Simulation summary

Crystal; Symmetry; Case; lab value; Theory; Volume [A^3/atom]
orthorhombic BaSrCa2S4; Cmmm; -; -; hybrid DFT (HSE06); 26.9
tetragonal carbon dioxide; P4_2/mnm; under 4 GPa pressure; CO2 (Pa-3) at ambient pressure: volume = 14.82 Å³/atom (150 K, diffraction); PET-MAD-S 1.6+D3(BJ) (machine-learned potential); 11.4
SnGeSi6; Pmm2; at 4 GPa; -; DFT (r2SCAN); 21.1
ScPtPdIn; Imm2; -; -; GAM; 18.3